[r²SCAN] hexagonal Ag3Cu (P-6m2), Pt-for-Cu substitution (Pt_Cu), 1-in-9 replacement (remark: doubtful: the k-mesh, or the interpolation on it, may be too coarse): cell parameter a = 2.827 Å, c-axis length = 9.271 Å
[HSE] orthorhombic CsAuTe (Pmma): cell parameter a = 6.338 Å, unit cell dimension b = 5.432 Å, c-axis length = 7.363 Å; vs experimental value: a = 6.211, b = 5.327, c = 7.172 Å (diffraction, on the paper's own axes)
[r²SCAN] In7As4Sb3 (R3), S substituting for As (site 2 of 2), 1 in 8: cell parameter a = 11.82 Å, c-axis length = 10.90 Å, average bond length at the dopant site (4 nearest neighbors) = 2.685 Å, ΔV_atom/V_atom = 0.537 %
[r²SCAN] tetragonal Ca2Cu4ZnGe3 (P-4m2), Al-for-Zn substitution (Al_Zn), 1-in-4 replacement: cell parameter a = 4.091 Å, c-axis length = 10.20 Å, average bond length at the dopant site (4 nearest neighbors) = 2.453 Å, ΔV_atom/V_atom = 0.021 %
[r²SCAN] hexagonal Mg3Pt3Zn2 (P63/mcm): cell parameter a = 7.688 Å, c-axis length = 5.119 Å
[r²SCAN] In6Al2P7Sb (R3m), Sn substituting for In (site 2 of 6), 1 in 18: cell parameter a = 4.158 Å, c-axis length = 81.87 Å, average bond length at the dopant site (4 nearest neighbors) = 2.570 Å, ΔV_atom/V_atom = 0.349 %
[r²SCAN] Y3Pd2Ga (P4/mmm), La substituting for Y (8-fold site), 1 in 12: cell parameter a = 3.518 Å, c-axis length = 10.76 Å, average bond length at the dopant site (8 nearest neighbors) = 3.151 Å, ΔV_atom/V_atom = 1.259 %
[r²SCAN] monoclinic Y2Sc3GaN6 (C2/m): cell parameter a = 14.22 Å, unit cell dimension b = 3.267 Å, c-axis length = 6.515 Å